ordered CdS0.5Se0.5 (Pmn21); Stillinger-Weber (force field); energy relative to the Pmc21 ordering 2.029 meV/atom
GeMgN2 (R3m); HSEsol; calculated direct gap Eg,dir 1.161 eV; vs experiment: GeMgN2 (Pna21): band gap = 4.28 eV (film, optical transmittance)
ordered Cd0.5Zn0.5S (R3m); PET-OMAD-S (machine-learned potential); cell volume per atom 21.9 Å3/atom
BiFe2O6Sc (R3); PBE+U (remark: not the ground state); calculated band gap 1.65 eV
Co3Cu3Sn2 (Amm2); PBEsol; a-axis lattice constant 4.226 Å; unit-cell edge length b 5.339 Å; c-axis lattice parameter 9.153 Å; D_calc 9.728 g/cm3; mean nearest-neighbour distance 2.537 Å; minimum first-shell coordination distance d_min of Sn 2.618 Å
YTlO3 (R32); PBEsol; electron effective mass m* 0.26 mₑ
CN2Zr3 (Immm), sheared by +3.6% between the [001] and [010] axes; PBEsol; calculated band gap 0.00 eV
CaCdMo2O8 (I-4), biaxially strained by +1% in the (100) plane, cell otherwise fixed; PBEsol; elastic strain energy 1.290 meV/atom; average in-plane stress (tensile positive) 1.947 GPa
BiO6PbSrTa (Amm2), Amm2 chemical order, 0% hetero-pairs; SevenNet-0 (machine-learned potential); E − E(Amm2 order, 100% unlike pairs) -6.136 meV/atom
ordered Ti0.75Zr0.25Si2 (Cm); PBEsol; D_calc 4.352 g/cm3; mean nearest-neighbour distance 2.500 Å; a-axis lattice constant 7.129 Å; unit-cell edge length b 7.172 Å; c-axis lattice parameter 7.087 Å; conventional unit cell angle β 104.6 degrees
BaCaO6Ti2 (Imm2), under uniaxial strain of -2% in the [100] direction; PBE; elastic strain energy 3.643 meV/atom; tension-positive uniaxial stress -4.499 GPa
B2 MnV, (001) in-plane biaxial strain of -3%; PBEsol; DOS(EF) 0.340 states/eV per atom; mean carrier speed at the Fermi energy 5.448 10⁵ m/s; elastic strain energy 41.44 meV/atom; average in-plane stress (tensile positive) -19.62 GPa